DFT results

crystal  symmetry  case  functional  remark  result  measured
ZrNb5  P2/m  -  r2SCAN  -  calculated band gap Eg 0.00 eV  -
CaCu3Os4O12  Im-3  -  MACE-MPA-0 (machine-learned potential)  -  volume 10.7 Å³/atom  -
WTiSe3Te  -  isolated sheet, ε_biax = -0.75% in plane  PBE  -  calculated band gap Eg 0.00 eV  -
elpasolite Cs2LiYCl6  -  uniaxially strained by -2.4% along [001]  PET-OMat-S (machine-learned potential)  -  energy relative to the unstrained structure 0.750 meV/atom; uniaxial stress (tension positive) -0.344 GPa  -
Fe4Ni3  Immm  -3.6% biaxial strain in the (001) plane, other dimensions held  MEAM (force field)  -  energy relative to the unstrained structure 45.06 meV/atom; mean biaxial stress (tension positive) -19.05 GPa  -
wurtzite BP  P63mc  -  PBE  -  ρ_calc 2.954 g/cm3; mean nearest-neighbor separation 1.963 Å; a 3.198 Å; c-axis lattice parameter 5.303 Å; mean distance between the boron site and the 4 closest atoms 1.969 Å  BP (zincblende, F-43m): density = 2.94 g/cm³
KInS2  R-3m  -  rSCAN  -  hole conductivity effective mass (directional harmonic mean) 0.713 m_0  -
Ti4CN3  Cmmm  -1% biaxial strain in the (100) plane  SevenNet-l3i5 (machine-learned potential)  -  volume 9.6 Å³/atom  -
ScH2F  P4/mmm  -  PBEsol  -  ΘD (elastic) 514.9 K  -
InAlPAs  P3m1  -  PBE  -  formation energy -0.34 eV/atom  -
WN2  P-6m2  uniaxially strained by +2% along [1-100]  optB88-vdW  -  energy relative to the unstrained structure 5.899 meV/atom; uniaxial stress (tension positive) 9.688 GPa  -
V2TaNbO8  C2/m  uniaxially strained by -1.5% along [100]  PBE  -  a 9.301 Å; length of lattice vector b 6.054 Å; c-axis lattice parameter 4.763 Å; ρ_calc 6.239 g/cm3; mean nearest-neighbor separation 2.001 Å; distance from niobium to the closest atom in its first coordination shell 1.997 Å  -
KV4O8  Cm  -  PBE+U  -  maximum site-projected spin moment 1.840 μB  -
CdSeO3  Pnma  -  LAK  -  calculated band gap Eg 0.00 eV  -
ScNi5  P6/mmm  uniaxially strained by -0.8% along [0001]  RPBE  -  volume 13.2 Å³/atom  unstrained ScNi5 (P6/mmm): volume = 12.34 Å³/atom (diffraction)
Na2TaNbO6  P4/mmm  -  LDA  -  volume 12.0 Å³/atom  -
Pb2ZrTiO4S2  I4mm  -  HSE06  -  calculated Eg^dir 2.663 eV  -
HfNb2N3  P-3m1  -  PET-MAD-S 1.6 (machine-learned potential)  -  volume 11.1 Å³/atom  -
Sn2SSe3  P3m1  -  LDA  -  Hill-averaged shear modulus GH 21.83 GPa; modulus of elasticity (Hill average) 55.10 GPa; single-crystal elastic constant C11 119.8 GPa; single-crystal elastic constant C12 33.35 GPa; single-crystal elastic constant C13 21.57 GPa  -
antifluorite Na2Se  Fm-3m  +2% biaxial strain in the (110) plane  PBEsol+SOC  -  me* 0.22 m_0  -
Na2Te  P63/mmc  -  r2SCAN  -  bulk modulus K 22 GPa  -
W2Mo2S7Se  Pm  uniaxially strained by -1% along [010]  WC  -  hole conductivity effective mass (directional harmonic mean) 0.719 m_0  -
rock salt VH  Fm-3m  -  PBEsol  without LO-TO splitting  maximum zone-center phonon frequency (no LO-TO splitting) 1047 cm-1  -
NiAgSn8  C222  -  vdW-DF-cx  -  formation energy -0.05 eV/atom  -